Computed values

When Ti2PtNiAl2 (space group P-6m2) is calculated with HSE03, the N(E) within ~0.2 eV of EF is 0.594 states/eV per atom.
We ran PBEsol on RuFeO3 (space group Amm2) (remark: not the ground state) and found that its N(E) within ~0.2 eV of EF is 0.749 states/eV per atom, its spin polarization near the Fermi level is 5.57 %, its GH is 39.93 GPa, its aggregate Young's modulus Y (VRH) is 109.3 GPa, its largest on-site spin moment is 2.998 Bohr magnetons and its isotropic Poisson ratio (VRH) is 0.368.
When WVC2 (space group Amm2) is calculated with MS-PBEl, the N(E) within ~0.2 eV of EF is 0.719 states/eV per atom.
When rhombohedral Ti2GaN (space group No. 166) (+1.5% [1-100]/[0001] shear strain) is calculated with HSE06, the N(E) within ~0.2 eV of EF is 0.290 states/eV per atom, the mean magnitude of the group velocity on the Fermi surface is 4.327 10⁵ m/s, the total energy per atom referenced to zero strain is 0.927 meV/atom and the shear stress is 1.548 GPa.
When orthorhombic MoB (-0.5% (010) biaxial strain) is calculated with OFR2, the N(E) within ~0.2 eV of EF is 0.445 states/eV per atom, the mean magnitude of the group velocity on the Fermi surface is 5.900 10⁵ m/s, the total energy per atom referenced to zero strain is 0.956 meV/atom and the average of the two in-plane principal stresses (tension taken as positive) is -2.924 GPa.
We ran r2SCAN on cubic MgPd2Sn (space group No. 225) and found that its N(E) within ~0.2 eV of EF is 0.332 states/eV per atom and its mean magnitude of the group velocity on the Fermi surface is 10.32 10⁵ m/s.
We ran LDA on VNb3CN3 (space group P3m1) and found that its N(E) within ~0.2 eV of EF is 0.419 states/eV per atom.
When orthorhombic ScGe2 (space group No. 63) (+2% (001) biaxial strain) is calculated with r2SCAN, the N(E) within ~0.2 eV of EF is 0.408 states/eV per atom, the total energy per atom referenced to zero strain is 6.775 meV/atom and the average of the two in-plane principal stresses (tension taken as positive) is 2.901 GPa.
We ran MS0 on tetragonal Y2ZnIn (space group No. 123) (under uniaxial strain of -1.2% in the [001] direction) and found that its N(E) within ~0.2 eV of EF is 0.658 states/eV per atom, its mean magnitude of the group velocity on the Fermi surface is 3.629 10⁵ m/s, its total energy per atom referenced to zero strain is 0.746 meV/atom and its axial stress under uniaxial loading (tensile positive) is -0.856 GPa.
We ran HSE06 on monoclinic TiMoSi2 (space group No. 12) (fixed TiNbSi2 cell) and found that its N(E) within ~0.2 eV of EF is 0.510 states/eV per atom and its mean magnitude of the group velocity on the Fermi surface is 5.656 10⁵ m/s.
When orthorhombic Hf2Nb2N3 (space group No. 44) is calculated with OFR2, the N(E) within ~0.2 eV of EF is 0.411 states/eV per atom.
When Sn2S2SeTe (space group P3m1) (+1% uniaxial strain along [1-100]) is calculated with vdW-DF-cx, the N(E) within ~0.2 eV of EF is 0.245 states/eV per atom, the total energy per atom referenced to zero strain is 0.436 meV/atom and the axial stress under uniaxial loading (tensile positive) is 0.604 GPa.
We ran r2SCAN on Hf4GaPb (space group I422) (on the lattice of Hf4AlPb) and found that its N(E) within ~0.2 eV of EF is 0.555 states/eV per atom.
When cubic Cu3Si (space group No. 221) (fixed Ni3Si cell) is calculated with HSE06, the N(E) within ~0.2 eV of EF is 0.190 states/eV per atom and the mean magnitude of the group velocity on the Fermi surface is 13.06 10⁵ m/s.
When La2CoNiO6 (space group R-3) is calculated with optB88-vdW, the N(E) within ~0.2 eV of EF is 0.662 states/eV per atom, the spin polarization near the Fermi level is -55.81 % and the largest on-site spin moment is 0.956 Bohr magnetons.
When rock-salt ZrN (space group Fm-3m) (+3% biaxial strain in the (111) plane, other dimensions held) is calculated with r2SCAN, the N(E) within ~0.2 eV of EF is 0.343 states/eV per atom, the mean magnitude of the group velocity on the Fermi surface is 9.807 10⁵ m/s, the directionally averaged bare plasma frequency is 8.418 eV, the intraband plasma energy for polarisation parallel to the basal plane is 8.405 eV, the Drude plasma energy ħω_p along the c axis is 8.446 eV and the (ρλ)_avg over directions is 7.067 10⁻¹⁶ Ω m². Experimentally, ZrN (Fm-3m) has a plasma energy of 8.07 eV (film, 295 K, Drude-Lorentz fit to published optical spectra), a plasma energy of 7.35 eV (film, 295 K, Drude-Lorentz fit to published optical spectra) and a plasma energy of 8.08 eV (film, Drude-Lorentz fit to a published dielectric function).
We ran PBEsol+U+SOC on tetragonal EuGe2 (space group No. 139) and found that its N(E) within ~0.2 eV of EF is 0.507 states/eV per atom, its largest on-site spin moment is 6.655 Bohr magnetons and its largest absolute orbital contribution to an atom's magnetic moment is 0.057 Bohr magnetons.
When tetragonal Ba3Mg2Zn (space group No. 123) is calculated with PBEsol, the N(E) within ~0.2 eV of EF is 0.852 states/eV per atom, the GH is 12.68 GPa, the aggregate Young's modulus Y (VRH) is 31.25 GPa, the C11 is 29.56 GPa, the C12 is 12.76 GPa and the C13 is 15.76 GPa.
We ran r2SCAN on ScTiPt2 (space group P4/mmm) (on the lattice of ScTiNi2) and found that its N(E) within ~0.2 eV of EF is 0.951 states/eV per atom, its mean magnitude of the group velocity on the Fermi surface is 4.585 10⁵ m/s, its directionally averaged bare plasma frequency is 6.638 eV, its intraband plasma energy for polarisation parallel to the basal plane is 6.925 eV, its Drude plasma energy ħω_p along the c axis is 6.024 eV and its (ρλ)_avg over directions is 6.108 10⁻¹⁶ Ω m².
When tetragonal Nb2Co (space group No. 140) (-1.5% (110) biaxial strain) is calculated with r²SCAN+rVV10, the N(E) within ~0.2 eV of EF is 0.845 states/eV per atom, the total energy per atom referenced to zero strain is 5.233 meV/atom and the average of the two in-plane principal stresses (tension taken as positive) is -3.901 GPa.
When monoclinic NbNi (space group No. 11) is calculated with r2SCAN, the N(E) within ~0.2 eV of EF is 1.037 states/eV per atom, the mean magnitude of the group velocity on the Fermi surface is 3.177 10⁵ m/s, the GH is 68.89 GPa, the aggregate Young's modulus Y (VRH) is 185.7 GPa, the isotropic Poisson ratio (VRH) is 0.348 and the longitudinal acoustic velocity (polycrystalline average) is 5.749 km/s. Measurements on NbNi (amorphous) find a Young's modulus of 130 GPa.
When TaRhRu2 (space group I-4m2) (on the lattice of TaRhCu2) is calculated with LDA, the N(E) within ~0.2 eV of EF is 0.807 states/eV per atom and the mean magnitude of the group velocity on the Fermi surface is 4.691 10⁵ m/s.
When tetragonal Ti2ZrNi (space group No. 123) is calculated with r2SCAN, the N(E) within ~0.2 eV of EF is 0.925 states/eV per atom and the mean magnitude of the group velocity on the Fermi surface is 2.775 10⁵ m/s.
We ran PBEsol on trigonal Ge3Si2C (space group No. 156) (+0.8% (11-20) biaxial strain) and found that its N(E) within ~0.2 eV of EF is 0.093 states/eV per atom, its total energy per atom referenced to zero strain is 1.464 meV/atom and its average of the two in-plane principal stresses (tension taken as positive) is 1.603 GPa.